Computed values

Compound	Symmetry	Case	experiment	Method	Remark	Result
Ti2Ta2Si3Ge	#6	-	-	DFT (r2SCAN)	-	lattice constant a 4.663 Å; lattice parameter b 3.519 Å; lattice constant c 7.622 Å
Ta2W4CN5	#8	-	-	PET-OMat-S (machine-learned potential)	-	aggregate shear-wave velocity VS 3.478 km s⁻¹; elastic Debye temperature θD 524.9 K
GaSc5N6	#164	C at the N position (C_N) (site 3 of 3), 16.7% C	-	DFT-PBE	doubtful	total spin moment ms of the cell 0.316 μ_B; maximum atom-resolved spin moment 0.082 μ_B
ZrO2	Pca21	(100) surface, 5.3 Å film	ZrO2 (phase not stated): electron affinity 2.5 eV	DFT-PBEsol	-	conduction band minimum below the vacuum level 3.61 eV
vulcanite (CuTe)	#59	2D sheet, 2 layers	-	r2SCAN+D4	-	electron work function 4.54 eV
nevskite (BiSe)	P-3m1	Cl substituting for Se (site 1 of 3), 1 in 18	-	DFT (LDA)	doubtful: it includes the strain energy of another functional's geometry	ΔE_sub -0.48 eV
3R-NbS2	#160	2D sheet, 1 layer	-	DFT (LDA)	-	electron work function 6.34 eV
In3PAs2 (100) surface	#5	18.9 Å film	-	SevenNet-l3i5+D3(BJ) (machine-learned potential)	-	surface energy 0.72 J/m^2
W3Ge2Si4	#139	-	-	WC	doubtful: it includes the strain energy of another functional's geometry	ΔEf -0.24 eV/atom
hexagonal GeO2	-	-	band gap 6.6 eV (hexagonal, quartz type)	HSEsol	-	calculated largest gap near EF 5.022 eV; calculated energy separation between the highest filled and lowest empty states 5.022 eV
InGaSe2	#156	2D sheet, 2 layers	-	PBE+D3(BJ)	doubtful	ionization energy 5.37 eV
TaMoN (100) surface	#129	7.7 Å film	-	DFT-PBE	-	electron work function 3.95 eV
Mg4SnGeSi2N8	#1	-	-	PET-OMAD-S (machine-learned potential)	-	isotropic shear modulus μ (Hill approximation) 83.88 GPa; VRH Young's modulus 212.7 GPa; highest zone-center phonon frequency of the computed cell 836.9 1/cm; Mg2GeSiN4–Mg2SnSiN4 mixing energy (Pc endmembers as reference) 8.008 meV/atom; Poisson's ratio νH in the Hill approximation 0.268; isotropic aggregate VP 8.087 km s⁻¹
SrMgSe2	P4/mmm	-	-	DFT-PBEsol	-	electron effective mass 0.12 m0
Ni3Sn	P63/mmc	(0001) surface, 10.5 Å film	-	PET-OMat-S (machine-learned potential)	-	surface energy 1.40 J/m^2
L10 NiFe	P4/mmm	(110) surface, 7.0 Å film	-	DFT-PBEsol	-	DOS near EF (about ±0.2 eV) 1.027 states/eV per atom; spin polarization P close to the Fermi level -70.88 %; maximum atom-resolved spin moment 2.891 μ_B
I-AuBr	-	-	-	DFT-PBE	-	calculated band-gap energy 2.08 eV
ZnAl2O4 spinel	-	Ge at the Al position (Ge_Al), 1 in 8	-	DFT (r2SCAN)	-	ΔE_sub 6.59 eV
Ge2N2O (010) surface	#36	8.7 Å film	-	PBE+D3	-	ionization energy 6.48 eV
C	#166	substitutional O impurity (O_C) (site 2 of 2), 1 in 64	-	DFT (LDA)	-	calculated energy separation between the highest filled and lowest empty states 0.127 eV
Ge2SeTe	#11	2D sheet, 2 layers	-	HSE06@PBE	doubtful: the cells may differ in a second way, such as a distortion that only some of them made, so their differences needn't come from the stated change	calculated direct band gap 0.694 eV
demicheleite-(I) (BiSI)	-	(010) surface, 8.4 Å film	BiSI (Pnma): electron affinity 4.3 eV (film, nanostructure, UPS ionisation energy minus optical gap)	DFT (r2SCAN)	-	conduction band minimum below the vacuum level 3.88 eV
orthorhombic PtSi (010) surface	-	9.0 Å film	PtSi (Pnma): work function 5.4 eV (300 K)	optB88-vdW	-	electron work function 5.20 eV
FeNiB2 (010) surface	#31	5.2 Å film	-	DFT-PBEsol	doubtful: it includes the strain energy of another functional's geometry	surface energy 2.77 J/m^2
NbW4 (010) surface	#69	9.0 Å film	-	DFT-PBEsol	-	electron work function 4.80 eV
TiIrO4	Cmmm	(100) surface, 12.8 Å film	-	DFT (LDA)	-	DOS near EF (about ±0.2 eV) 0.458 states/eV per atom
Ti2CoCuSb2 (11-20) surface	#160	4.2 Å film	-	revPBE	-	DOS near EF (about ±0.2 eV) 1.537 states/eV per atom
Y2ScAlN4	#160	-	-	PET-OMAD-S (machine-learned potential)	-	ΔEf -1.66 eV/atom
Ge3Sn (110) surface	#12	4.0 Å film, hydrogen-capped	-	DFT-PBEsol	-	conduction band minimum below the vacuum level 3.23 eV
monoclinic HfO2 (001) surface	-	7.8 Å film	HfO2 (phase not stated): electron affinity 2.7 eV	HSEsol	doubtful: the cells may differ in a second way, such as a distortion that only some of them made, so their differences needn't come from the stated change	conduction band minimum below the vacuum level 2.64 eV
phase III KNO3 (11-20) surface	-	8.3 Å film	-	PBE0@PBE	-	calculated direct band gap 6.077 eV
CoSi2	-	slab cut parallel to the (111) plane, about 12 Å thick, with Ti for the outermost Si	-	DFT-PBE	-	mean nearest-neighbour distance 2.318 Å; vertical height h between the lowest and highest atoms 11.14 Å; minimum distance d_min from a substitution site to any atom in the rest of the slab 2.388 Å